Calculated properties

According to PET-OMat-S (machine-learned potential), Ba<sub>3</sub>SrGe<sub>2</sub>O<sub>6</sub> (space group P-3m1) (+2% biaxial strain in the (10-10) plane) has an energy relative to the unstrained cell of 3.367 meV/atom and a mean in-plane stress, positive in tension of 1.682 GPa.

At the PET-OMat-S (machine-learned potential) level, TaNb<sub>2</sub> (space group Fd-3m) shows a formation energy of 0.1 eV/atom.

According to r2SCAN meta-GGA, Ag2CdS2 (space group P21/c) has a lowest optical phonon at the zone centre (negative if imaginary) of -25.46 cm⁻¹.

At the EAM (force field) level, TiTaFePt (space group F-43m) shows a bulk modulus of 170 GPa.

According to r2SCAN meta-GGA, Mg2HgZnS4 (space group I-42m) (+1.5% shear strain between [100] and [001]) has a hole mass (harmonic mean over directions) of 0.498 m_e, an energy relative to the unstrained cell of 0.510 meV/atom and a shear stress of 0.484 GPa.

At the HSE06+D3 level, C<sub>4</sub>H<sub>12</sub>Si (space group Pnma) (at 6 GPa) shows a computed smallest direct gap of 8.008 eV.

At the r2SCAN meta-GGA level, Fe2Pt2CuNi2 (space group C2/m) shows a magnetic moment of 1.2 μB/atom.

According to DFT-LDA, Mn<sub>2</sub>O<sub>3</sub> (space group R-3) (-2% biaxial strain in the (0001) plane) has a magnetic moment of 1.6 μB/atom.

According to DFT (PBEsol), Li3SbSSe3 (space group R3m) has a volume of 30 Å³/atom.

According to DFT-LDA, CoNiAg<sub>14</sub> (space group Cmmm) has a magnetic moment of 0.1 μB/atom.

At the HSE06 hybrid DFT level, MnCo<sub>4</sub>Fe<sub>4</sub> (space group I4/mmm) (remark: doubtful) shows a volume of 13 Å³/atom.

At the DFT-LDA level, Pd<sub>2</sub>Cu<sub>2</sub>Ag<sub>3</sub> (space group Cm) (+3% biaxial strain in the (010) plane) shows a density of states within about 0.2 eV of the Fermi level of 0.305 states/eV per atom.

According to HSE06 hybrid DFT, D03 Ni<sub>3</sub>Sn (at 4 GPa) has a computed band gap of 0.0 eV. Experiment gives Ni3Sn (P63/mmc) at ambient pressure a band gap of 0 eV (a metal, no gap).

According to DFT (PBEsol), Au<sub>2</sub>HfS<sub>2</sub>Se (space group C2/m) has a volume of 24 Å³/atom.

At the HSE06 hybrid DFT level, EuCo4As3 (space group P4/mmm) (on the lattice of EuCo4P3) shows a computed band gap of 0.0 eV.

According to r2SCAN meta-GGA, Pb<sub>5</sub>CdSeTe<sub>5</sub> (space group P3m1) has a computed band gap of 0.9 eV.